Calculated properties

revPBE run on HLiO10P3Ta (C2) finished: calculated band gap = 0.36 eV
PBE+U run on Gd3Sb5Ti (P63/mcm) finished: formation energy = -0.85 eV/atom
DFT (PBE) run on rock-salt KCl (Fm-3m), at 1 GPa finished: volume = 30.7 Å³/atom; vs observed: KCl (Fm-3m) at ambient pressure: volume 31.08 Å³/atom (298 K, diffraction)
DFT (PBE) run on fcc copper (remark: doubtful) finished: shear modulus (Hill average) = 52.13 GPa, Young's modulus (Hill average) = 139.4 GPa, elastic constant C11 = 178.8 GPa, elastic constant C12 = 124.8 GPa, elastic constant C44 = 80.80 GPa, Poisson's ratio (Hill average) = 0.337; vs observed: shear modulus 46 GPa (99.90% pure), Young's modulus 130 GPa (fcc, 298 K), C11 170 GPa (fcc, single crystal, 298 K), C12 123 GPa (fcc, single crystal, 298 K), C44 75 GPa (single crystal, 300 K), Poisson's ratio 0.35 (fcc)
vdW-DF-C09 run on GaIn2Te4 (P3m1) finished: density of states within about 0.2 eV of the Fermi level = 0.469 states/eV per atom
DFT-LDA run on ClINi (R3m), at p = 4 GPa finished: net magnetic moment = 0.35 μB/atom
DFT-LDA run on CrS2Se2Ta (P3m1) finished: volume = 17.7 Å³/atom
DFT (PBEsol) run on niningerite (magnesium sulphide), uniaxial strain ∥ [001]: -1% finished: energy relative to the unstrained cell = 0.776 meV/atom, uniaxial stress, positive in tension = -1.444 GPa
optB88-vdW run on ordered Sc0.5In0.5N (R-3m), -4.5% uniaxial deformation along [0001], cell otherwise fixed finished: energy relative to the unstrained cell = 27.25 meV/atom, uniaxial stress, positive in tension = -16.07 GPa
PET-OMat-S (machine-learned potential) run on Si11Sn (P3m1), (0001) biaxial strain, ε = -0.75% finished: volume = 21.2 Å³/atom
PBE+D3(BJ) run on SSe3VW (P3m1) finished: volume = 18.9 Å³/atom
PBE+U run on CuMnMo2O8 (P-1) finished: formation energy = -1.85 eV/atom
LDA (VWN) run on MoSe4Sn (P-6m2), in the SnMoS4 lattice finished: calculated band gap = 0.00 eV
rev-vdW-DF2 run on SnMoS4 (P3m1) finished: volume = 20.4 Å³/atom
DFT-LDA run on BaSrTi2O6 (BST50) (I4mm), strained +1.5% in shear between [001] and [100] finished: mean electron effective mass = 0.55 m_e
PBEsol+D3(BJ) run on Cd2Zn2S3Se (P3m1), +1.5% biaxial strain in the (0001) plane finished: calculated band gap = 0.73 eV
PET-OMat-S (machine-learned potential) run on Hg5Zn3S7Se (P3m1) finished: shear modulus (Hill average) = 19.28 GPa, Young's modulus (Hill average) = 51.54 GPa, elastic constant C11 = 72.81 GPa, elastic constant C12 = 38.54 GPa, elastic constant C13 = 38.15 GPa, elastic constant C33 = 102.0 GPa
DFT (PBEsol) run on Zr2CO (P4/mmm) finished: density of states within about 0.2 eV of the Fermi level = 0.359 states/eV per atom, mean Fermi velocity = 7.500 10⁵ m/s, shear modulus (Hill average) = 139.6 GPa, Young's modulus (Hill average) = 350.1 GPa, elastic constant C11 = 405.7 GPa, elastic constant C12 = 212.0 GPa
GW (G0W0 from LDA) run on tetragonal PTO (P4mm), (001) biaxial strain, ε = +1% finished: calculated smallest direct gap = 3.494 eV
SevenNet-0 (machine-learned potential) run on BiCuSe2 (R3m) finished: lowest optical phonon at the zone centre (negative if imaginary) = 18.31 cm⁻¹
r2SCAN meta-GGA run on Sn3GeO4 (Cm) finished: mean electron effective mass = 0.28 m_e
optB86b-vdW run on Ag3As (silver arsenide) (Pmm2), (001) biaxial strain, ε = -1% finished: density of states within about 0.2 eV of the Fermi level = 0.318 states/eV per atom, mean Fermi velocity = 7.296 10⁵ m/s, energy relative to the unstrained cell = 1.029 meV/atom, mean in-plane stress, positive in tension = -0.987 GPa
DFT (PBE) run on ordered Zr0.5Ti0.5O2 (Pmmn) finished: mean electron effective mass = 0.97 m_e
PBEsol+D3(BJ) run on AlAsGa3P3 (Cm) finished: hole mass (harmonic mean over directions) = 0.221 m_e